1. LiRhAl2 (space group Fm-3m, No. 225): r2SCAN G 66 GPa, E 169 GPa
2. In8W7Se15S7 (space group P3, No. 143): r2SCAN cell volume per atom 26.4 Å³/atom
3. Ta2Nb3V2B4C4 (space group Immm, No. 71): r2SCAN bulk modulus B0 309 GPa
4. MgB2C2 (space group Pnma, No. 62): r2SCAN crystal density 3.20 g/cc, cohesive energy of the solid 5.74 eV per atom
5. Ti3Sb (space group Cmme, No. 67): r2SCAN bulk modulus B0 117 GPa
6. MgZn7Se8 (space group F-43m, No. 216): r2SCAN+rVV10 crystal density 5.05 g/cc, E_hull (compound itself excluded from the hull) 12 meV atom⁻¹, cohesive energy of the solid 3.10 eV per atom
7. wurtzite-derived Mg2SbN3: r2SCANh formation energy -0.53 eV per atom
8. Rb5Gd2Sc3O10 (space group C2/m): r2SCAN+U, at the ground state's structure estimated energy separation from the Ce³⁺ 5d state to the conduction band minimum 0.18 eV
9. Ti2CoPd5 (space group Pmmm), neutral Ti vacancy, Ti-rich: r2SCAN E_f 2.34 eV
10. tungsten carbide (space group Fm-3m, No. 225): r2SCAN formation energy 0.32 eV per atom [experiment: WC (P-6m2): formation enthalpy -38 kJ/mol (298 K)]
11. Ba5Pt2Ga2O5 (space group I4/mmm, No. 139): PBEsol cell volume per atom 19.8 Å³/atom
12. BiInO2(OH)2 (space group Cm): HSE06 calculated direct gap Eg^dir 3.35 eV
13. SrCa(CO3)2 (space group Pmc2_1, No. 26): HSE06 calculated band-gap energy 6.79 eV
14. BeZrN2 (space group Cm, No. 8): r2SCAN total magnetic moment per atom 0.00 μB per atom
15. Ag3SbS4 (space group Pmn2_1, No. 31): HSE06 cell volume per atom 24.6 Å³/atom
16. Ba4InC6H4 (space group P-3m1, No. 164): r2SCAN+rVV10 crystal density 4.25 g/cc, E_hull (compound itself excluded from the hull) 74 meV atom⁻¹, cohesive energy of the solid 4.82 eV per atom, density of states at the Fermi level 0.30 per eV per atom
17. Pb2Ti3O8 (space group R-3m, No. 166): r2SCAN G 37 GPa, E 89 GPa
18. In3AlSb2As2 (space group C2, No. 5): HSE06 calculated direct gap Eg^dir 0.82 eV, calculated band gap with SOC 0.67 eV
19. InAlP2 (space group Cm, No. 8): r2SCAN bulk modulus B0 78 GPa
20. silver metasilicate (space group C2/c, No. 15): r2SCAN total magnetic moment per atom 0.00 μB per atom
21. WTeO6 (space group Imma): r2SCAN+U bulk modulus B0 135 GPa
22. In4GeS3 (space group I4/mmm, No. 139): r2SCAN G 34 GPa, E 88 GPa
23. Na4BiNb3O12 (space group R-3): r2SCAN total magnetic moment per atom 0.00 μB per atom
24. pyrochlore Pt2In2O7: HSE06 calculated direct gap Eg^dir 3.83 eV
25. pyrochlore Bi2Sn2O7 (space group Fd-3m): the study of doping limits (r2SCAN, against HSE06's band edges) n-type doping limit below the conduction band minimum 1.05 eV
26. Sc2CoGa (space group Fm-3m, No. 225): r2SCAN bulk modulus B0 93 GPa
27. Co2Ta4Se13 (space group C2/m, No. 12): r2SCAN+rVV10 total magnetic moment per atom 0.00 μB per atom
28. wolframite-type nickel molybdate, (010) surface: HSE06, as a correction to r2SCAN+U+rVV10 (remark: about 1.0 eV more on a face of like energy) ionization energy I from DFT-HSE06 7.35 eV, hybrid-functional (HSE06) electron affinity at the most stable facet 4.11 eV
29. CuMgBeAlS4 (space group I-4): r2SCAN total magnetic moment per atom 0.00 μB per atom
30. ZnSCl2 (space group R3, No. 146): a hybrid's calculation of manganese's light (HSE06 ΔSCF on r2SCAN+U's structure, scaled to measurement) Mn²⁺ photoluminescence (PL) energy 2.25 eV
31. CsTi2Nb4Sb6 (space group C2/m, No. 12): a learned potential, on slabs that it relaxed and DFT didn't weighted surface energy ⟨γ⟩ from the Wulff construction (slabs optimised with an ML potential, not with DFT) 0.54 J/m^2, surface area share of the dominant form in the equilibrium morphology (slabs relaxed by ML potential, not DFT) 63 %, flatness of the equilibrium crystal shape from slabs relaxed with a machine-learning potential rather than DFT 3.77, equilibrium morphology elongation (slabs optimised with an ML potential, not with DFT) 1.03, sphericity of the equilibrium crystal shape from slabs relaxed with a machine-learning potential rather than DFT 0.70
32. KGdO2 (space group R-3m, No. 166): r2SCAN+U, at the ground state's structure estimated energy separation from the Ce³⁺ 5d state to the conduction band minimum 0.17 eV